C<sub>10</sub>H<sub>10</sub>I<sub>4</sub>N<sub>2</sub>Zn (P2<sub>1</sub>/c) was studied in PBEsol+D3 (remark: doubtful), where its mean electron mass equals 5.80 electron masses. Within BEEF-vdW, HfTi<sub>2</sub>Mo<sub>2</sub>N<sub>5</sub> (R-3m) is found to have an energy of formation of -1.01 eV per atom. HfAgF6 (P4/mmm) (P4/mmm order with 33% unlike pairs) was studied in PET-OMAD-S (machine-learned potential), where its energy relative to the Fm-3m order equals 59.68 meV/atom. Within MACE-MPA-0 (machine-learned potential), SnZn<sub>3</sub>S<sub>2</sub>Se<sub>2</sub> (Cmm2) is found to have an energy of formation of -0.56 eV per atom. Within WC, Fe3PtNi2 (Cmmm) is found to have a net moment of 1.59 μB per atom. Within OFR2, TaW<sub>7</sub> (I4/mmm) is found to have a density of states within about 0.2 eV of the Fermi level of 0.371 states/eV per atom. Within HSE06, zinc(II) selenide (ZnSe) (I4/m) is found to have a density of 4.343 g/cm³, a mean distance to the nearest neighbour of 2.429 Å, a lattice constant a of 10.45 Å, a lattice constant c of 4.044 Å and a mean distance from the Se site to its 4 nearest neighbours of 2.483 Å. Experiment gives ZnSe (stilleite, cubic, F-43m) a density of 5.263 g/cm³ (298 K, X-ray cell volume). TiNb<sub>3</sub>CN<sub>3</sub> (P3m1) ([11-20] axis strained uniaxially by -1.2%) was studied in PET-MAD-S 1.6 (machine-learned potential), where its energy relative to the unstrained cell equals 1.248 meV/atom and its uniaxial stress, positive in tension equals -2.984 GPa. Within r²SCAN, zirconium molybdate (ZrMo<sub>2</sub>O<sub>8</sub>) (C2/m) ([001] axis strained uniaxially by +0.8%) is found to have a hole mass (harmonic mean over directions) of 2.261 m_e. Within PBEsol, Sc4ZrHg (P4/mmm) is found to have a lowest optical phonon at the zone centre (negative if imaginary) of 57.24 cm⁻¹. Pd<sub>6</sub>AgAl<sub>2</sub> (Fmmm) was studied in r²SCAN, where its volume equals 14.8 Å³ per atom. YLu<sub>2</sub>Au<sub>3</sub> (P4/mmm) was studied in r²SCAN, where its extinction coefficient at 193 nm equals 1.918. Ag5GaAs (P4/mmm) was studied in HSE06 (remark: doubtful: it includes the strain energy of another functional's geometry), where its energy of formation equals 0.06 eV per atom. Ti3Mo4 (I4/mmm) was studied in r²SCAN, where its volume equals 16.0 Å³ per atom. Within HSE06, IrFeZn<sub>6</sub> (Pmm2) (remark: not the ground state) is found to have an energy of formation of -0.11 eV per atom. Within B3PW91, brookite TiO2 (Pbca) (+0.75% uniaxial strain along [100]) is found to have a calculated smallest direct gap of 4.038 eV. Measurements on unstrained TiO2 (brookite, Pbca) find a band gap of 3.2 eV (approximate). Within LDA, SiP (P-3m1) is found to have a calculated band gap of 0.00 eV. Experimentally, SiP (Cmc21) has a band gap of 1.71 eV. Within PET-OMat-S (machine-learned potential), IrCoNi<sub>2</sub>Al<sub>4</sub> (Cm) is found to have an energy of formation of -0.69 eV per atom. Within AM05, Au2SnSb (P-6m2) is found to have an energy of formation of -0.14 eV per atom. Sc<sub>3</sub>Ti<sub>2</sub>N<sub>4</sub> (R-3m) was studied in PET-OMAD-S (machine-learned potential), where its elastic constant C44 equals 47.37 GPa, its Poisson's ratio (Hill average) equals 0.283, its longitudinal speed of sound in a polycrystal equals 7.822 km/s, its transverse speed of sound in a polycrystal equals 4.300 km/s and its elastic Debye temperature equals 632.2 K. Within HSE06, PtPdAuGa (P4mm) is found to have an elastic Debye temperature of 239.2 K. HfZr<sub>2</sub>S<sub>5</sub>Te (P1) (+1% (001) biaxial strain) was studied in CHGNet 0.3.0+D3(BJ) (machine-learned potential), where its energy relative to the unstrained cell equals 0.867 meV/atom and its mean in-plane stress, positive in tension equals 0.576 GPa. Within HSE06, Ca<sub>2</sub>YTe<sub>3</sub> (P-3m1) is found to have a calculated band gap of 0.00 eV. Within HSE06, NbZr<sub>2</sub>Ru<sub>4</sub>Ge<sub>2</sub>Si<sub>2</sub> (Immm) is found to have a volume of 15.5 Å³ per atom. Within r²SCAN, ordered MgGeP<sub>1.5</sub>As<sub>0.5</sub> (Pm) is found to have a volume of 22.9 Å³ per atom. Within PBEsol+DMFT, NbNiSi (Imm2) is found to have a largest lasting moment of a d shell in the paramagnet of 0.100 μB, a largest instantaneous moment of a d shell of 1.736 μB and a mass enhancement of the quasiparticles of 1.190. Within PET-MAD-S 1.6 (machine-learned potential), Zr<sub>2</sub>WAl<sub>2</sub> (P4/mbm) (remark: without LO-TO splitting) is found to have a top optical phonon of 443 cm⁻¹. Within LDA, InAl<sub>4</sub>N<sub>2</sub>P<sub>3</sub> (I-4m2) (at the lattice parameters of GaAl<sub>4</sub>N<sub>2</sub>P<sub>3</sub>) is found to have a density of states within about 0.2 eV of the Fermi level of 0.098 states/eV per atom. C<sub>4</sub>Br<sub>4</sub>S<sub>3</sub> (P-1) (+0.75% (010) biaxial strain) was studied in LDA (remark: doubtful), where its hole mass (harmonic mean over directions) equals 3.590 m_e. Co<sub>2</sub>Mg<sub>3</sub> (P-3m1) was studied in WC, where its net moment equals 0.38 μB per atom. Within PET-MAD-S 1.6 (machine-learned potential), Y2Cu2In (P4/mbm) (+0.8% uniaxial strain along [110]) is found to have a volume of 21.4 Å³ per atom. Within PET-OMAD-S (machine-learned potential), ZrIr<sub>2</sub>Pd (P4/mmm) is found to have an elastic constant C44 of 157.8 GPa, a Poisson's ratio (Hill average) of 0.264, a longitudinal speed of sound in a polycrystal of 5.145 km/s, a transverse speed of sound in a polycrystal of 2.913 km/s and an elastic Debye temperature of 388.6 K.